Computed values

SnSiNSb in P3m1 by rev-vdW-DF2 → cell length a 3.785 Å, unit-cell edge length c 8.150 Å, theoretical density 4.639 g/cm³, average nearest-neighbor distance ⟨d_NN⟩ 2.118 Å, shortest Sn nearest-neighbour distance 2.390 Å, d_max from Sn to its first coordination shell 2.390 Å
SnZnO2 in P4mm, P = 6 GPa by rVV10 (remark: doubtful) → directionally averaged hole effective mass (harmonic mean) 0.527 m₀
Hg4GaVO8 in F222 by vdW-DF-C09 (remark: doubtful: the differences between the cells may be largely numerical noise or rounding) → directionally averaged hole effective mass (harmonic mean) 2.526 m₀
elpasolite Cs2LiYCl6 in Fm-3m, P = 3 GPa by LDA → average volume per atom 24.0 A^3/atom [experiment: Cs2LiYCl6 (Fm-3m) at ambient pressure: volume 28.82 Å³/atom (diffraction)]
WO3 in Cmcm, sheared by +1.5% between the [001] and [100] axes by r²SCAN (remark: doubtful) → directionally averaged hole effective mass (harmonic mean) 1.573 m₀
S in P3221, -0.75% (0001) biaxial strain by rev-vdW-DF2 (remark: without LO-TO splitting) → highest-frequency Γ mode without LO–TO splitting 478 cm^-1 [experiment: unstrained S (Fddd): highest zone-centre phonon 477 cm⁻¹ (the highest of the modes with A_g symmetry, below 20 K, by vibrational spectroscopy)]
AgCoAl in R3m by GGA-PBE → density of states N(E) averaged over approximately E_F ± 0.2 eV 0.669 states/eV per atom, average Fermi velocity 3.317 10⁵ m/s, spin polarisation of the electronic states near the Fermi level -44.43 %, max. atomic spin moment m_s 1.245 Bohr magnetons
HfSi4C5 in P3m1 by optB88-vdW → conduction-band effective mass 0.82 m₀
MoNbSe4 in P-6m2 by PBE+D3(BJ) → theoretical density 6.849 g/cm³, average nearest-neighbor distance ⟨d_NN⟩ 2.561 Å, cell length a 3.349 Å, unit-cell edge length c 12.59 Å, mean bond length between the Nb site and its 6 nearest neighbours 2.580 Å
ThAu2 in P6/mmm by r²SCAN+SOC → density of states N(E) averaged over approximately E_F ± 0.2 eV 0.531 states/eV per atom, average Fermi velocity 4.922 10⁵ m/s
cubic perovskite CsSnBr3 by PET-OMat-S (machine-learned potential) (remark: without LO-TO splitting) → highest-frequency Γ mode without LO–TO splitting 52 cm^-1
NbSeTe, freestanding sheet, keeping the MoSeTe lattice by GGA-PBE → density of states N(E) averaged over approximately E_F ± 0.2 eV 1.312 states/eV per atom
cubic CaRuO3 by GGA-PBEsol → average volume per atom 11.5 A^3/atom [experiment: CaRuO3 (Pnma): volume 11.29 Å³/atom (diffraction)]
Y2Ni3AsCl in R3m by GGA-PBEsol → calculated band gap 0.00 eV
GeSi7 in Amm2 by PET-OMat-S (machine-learned potential) → lowest Γ-point phonon frequency excluding acoustic modes (imaginary reported as negative) 89.65 cm^-1
CuGaO2 in P3m1 by r²SCAN → net spin moment 0.06 μB/atom
Ag3Cu4Al5 in Cmm2 by PET-OMat-S (machine-learned potential) → average volume per atom 15.5 A^3/atom
TaNbN2 in P-6m2, on the lattice of TaNbC2 by vdW-DF-C09 (remark: doubtful) → density of states N(E) averaged over approximately E_F ± 0.2 eV 0.089 states/eV per atom
HfZrN2 in C2/m by GGA-PBE → theoretical density 10.38 g/cm³, average nearest-neighbor distance ⟨d_NN⟩ 2.266 Å
AlGa3N4 in P3m1, -2.25% uniaxial strain along [11-20], other dimensions held by GGA-PBEsol → lowest Γ-point phonon frequency excluding acoustic modes (imaginary reported as negative) 103.8 cm^-1
Hf4ZrN5 in R-3m, P = 5 GPa by GGA-PBEsol → average volume per atom 11.2 A^3/atom
B1 GaN, -0.8% strain applied along the [111] axis by GGA-PBE → average volume per atom 9.7 A^3/atom [experiment: unstrained GaN (P63mc): volume 11.52 Å³/atom (diffraction)]
MgHgS2 in R3m by GW (G₀W₀@PBEsol) → calculated E_g (direct) 1.456 eV
NbW7 in P2/m by GGA-PBEsol → theoretical density 18.02 g/cm³, average nearest-neighbor distance ⟨d_NN⟩ 2.729 Å, cell length a 2.740 Å, b 8.969 Å, unit-cell edge length c 5.253 Å, interaxial angle β in the conventional cell 100.0 °
B2 RuAl, +1% (001) biaxial strain by MACE-MPA-0 (machine-learned potential) → average volume per atom 13.8 A^3/atom [experiment: unstrained RuAl (Pm-3m): volume 13.39 Å³/atom (diffraction)]
Ga3B3N5As in Cm by HSE06@PBE → calculated E_g (direct) 1.524 eV
rock-salt SrO in Fm-3m by GW (G₀W₀@LDA) → calculated E_g (direct) 5.443 eV [experiment: smallest direct gap 5.79 eV (NaCl structure, 2 K, at X)]
AgSbOTe in P3m1 by r²SCAN (remark: doubtful: it includes the strain energy of another functional's geometry) → E_form -0.10 eV/atom
W6PtAl in P-4m2 by EAM (force field) → incompressibility 284 GPa
Fe3CoNi2 in P4/mmm by GGA-PBEsol → net spin moment 1.76 μB/atom
Pb2MgH6 in I4/mmm by r²SCAN → average volume per atom 12.2 A^3/atom
SnWO5 in Pm by GGA-PBE → E_form -1.72 eV/atom